Calculated properties

We ran r²SCAN on KZnIr2O6 in P-31m, No. 162 and found that its largest local moment is 0.66 μ_B, its saturation magnetic polarisation J_s is 0.23 T, its abs((N_↑ − N_↓)/(N_↑ + N_↓)) at E_F is 100 % and its energetic preference for ferromagnetism over the lowest-lying alternative ordering is 0.0 meV per magnetic atom.
When Rb6NaSbTe in Imm2, No. 44 is calculated with r²SCAN, the magnetization M is 0.00 μB per atom.
We ran HSE on KYO2 in R-3m and found that its calculated E_g is 5.62 eV.
We ran r2SCAN, under hydrostatic pressure on monoclinic vanadium dioxide in P21/c, No. 14 and found that its bulk modulus under hydrostatic pressure is 217 GPa.
When LiO in Cmce is calculated with a learned potential, on a structure that the potential relaxed and DFT didn't, the volume after relaxation with a machine-learning interatomic potential instead of DFT is 8.50 A^3/atom, the ΔE_f with both energy and relaxation from an ML potential instead of DFT is -1.593 eV per atom and the ΔE_MLIP vs. competing phases (MLIP-relaxed, not DFT-relaxed) is 51 meV per atom. As measured, Li2O2 (P63/mmc) has a formation enthalpy of -634.1 kJ/mol (298 K, Kubaschewski thermochemical tables). As measured, LiO (P63/mmc) has a volume of 8.37 Å³/atom (diffraction).
When CdMn2O3 in P-3m1 is calculated with spin-polarised G₀W₀@HSE06 (with PBE+U's spin-orbit coupling added), the exchange splitting of the conduction band minimum from G0W0 on top of HSE06 including spin-orbit coupling is 0.00 eV and the E_g (HSE06+G0W0+SOC) is 2.06 eV.
We ran HSE on Ba9Dy4Ga2O18 in Fmmm, No. 69 (remark: 4f levels left out) and found that its calculated E_g is 3.64 eV.
We ran r2SCANh on tetragonal CsPb2Br5 in I4/mcm and found that its V/N is 35.3 A^3/atom.